Calculated properties

[PBE] TlGaPAs (space group Pmm2), +1.5% biaxial strain in the (001) plane: energy relative to the unstrained structure = 2.939 meV per atom, mean in-plane stress (negative in compression) = 1.190 GPa
[rigid-ion Morse (force field)] TiZrSr₂O₆ (space group Amm2): energy relative to the P4/mmm phase = 0.00 meV per atom
[PET-OMat-S (machine-learned potential)] InAgKCsCl₆ (space group P4₂/mmc): polycrystalline transverse sound velocity = 1.536 km s⁻¹, ΘD (elastic) = 165.0 K
[PBEsol] Na2Fe3P2Cl2 (space group C2/c): net spin moment = 0.67 μB per atom
[WC] WHf₂SiC₄ (space group P3m1), at p = 6 GPa: DOS within ~0.2 eV of EF = 0.412 states/eV per atom
[WC] tetragonal perovskite PTO (remark: doubtful: it includes the strain energy of another functional's geometry): energy relative to the R3m phase = -4.86 meV per atom
[SevenNet-0 (machine-learned potential)] WS3 (space group Pm-3m), +1.5% biaxial strain in the (001) plane (remark: without LO-TO splitting): ω_max(Γ) = 282 cm⁻¹
[mBJ] GaCu₂YO₄ (space group P3̄m1): calculated direct band gap = 1.951 eV
[PBEsol] CuAu-ordered In₀.₅Ga₀.₅Sb (space group P4̄m2) (remark: doubtful: the k-mesh, or the interpolation on it, may be too coarse): Voigt–Reuss–Hill shear modulus = 20.36 GPa, Young's modulus (Voigt–Reuss–Hill average) = 53.33 GPa, VRH Poisson's ratio = 0.310, calculated Vickers hardness (empirical relation) = 3.074 GPa, vL (polycrystal) = 3.622 km s⁻¹, polycrystalline transverse sound velocity = 1.902 km s⁻¹
[PBE+U] ReEu₃C₇ (space group Cmcm): net spin moment = 1.92 μB per atom
[PET-OMAD-S (machine-learned potential)] ordered Hf₀.₅Zr₀.₅C (space group P4/mmm), uniaxial [100] strain of -4.5%, laterally clamped: lowest Γ-point phonon frequency excluding acoustic modes (imaginary reported as negative) = 173.6 cm⁻¹
[PBEsol] TiZrHf₂O₈ (space group P2/m), [001] axis strained uniaxially by +1%: calculated band gap = 2.32 eV
[PBEsol] Co3InPbS2 (space group R-3m): average volume per atom = 15.6 Å^3/atom
[PBEsol] Na2PdC2 (space group P-3m1): cell parameter a = 4.459 Å, cell length c = 5.211 Å, mass density = 3.265 g/cm^3, mean NN distance = 1.952 Å, min. C–1NN distance = 1.269 Å, longest center-to-vertex distance in the C coordination polyhedron = 1.269 Å; vs observed: a = 4.464 Å (powder diffraction)
[GFN1-xTB (tight binding)] ordered Hf₀.₂₅Ti₀.₇₅N (space group Pm3̄m): average volume per atom = 9.4 Å^3/atom
[r2SCAN] ordered Hf₀.₇₅Ti₀.₂₅O₂ (space group Amm2): calculated band gap = 3.19 eV